First-principles data

* alpha-SnSe (Pnma): rVV10 bulk modulus B$_0$ 29 GPa; vs measured: bulk modulus = 31 GPa (isothermal)
* tetragonal BaC2 (I4/mmm): MS2 enthalpy of formation 0.0 eV atom⁻¹; vs measured: formation enthalpy = -18 kcal/mol, or -0.26 eV/atom (298 K)
* defect chalcopyrite HgGa2Se4 (I-4): HSE06, corrected for spin-orbit coupling calculated minimum direct band gap 1.71 eV; vs measured: smallest direct gap = 1.95 eV (thiogallate, 300 K, optical)
* CaC2-type LuC$_2$: PBE0 a-axis lattice constant 3.576 angstrom, cell length c 6.024 angstrom; vs measured: a = 3.563, c = 5.964 Å (diffraction)
* ZnGdCsTe$_3$ (Cmcm): vdW-DF3-opt2 enthalpy of formation -1.1 eV atom⁻¹
* hcp Gd (P6$_3$/mmc): BLYP bulk modulus B$_0$ 33 GPa; vs measured: bulk modulus = 37.9 GPa (CRC handbook value)
* CdCl2-type NiCl2 (R-3m): optB86b-vdW a-axis lattice constant 3.450 angstrom, cell length c 16.947 angstrom; vs measured: a = 3.478, c = 17.41 Å
* rock-salt PbSe (Fm-3m), on the r2SCAN+rVV10 structure: HSE06 hybrid DFT (remark: on the structure from r²SCAN+rVV10) ε$_{inf}$ 16.6; vs measured: electronic permittivity = 22.9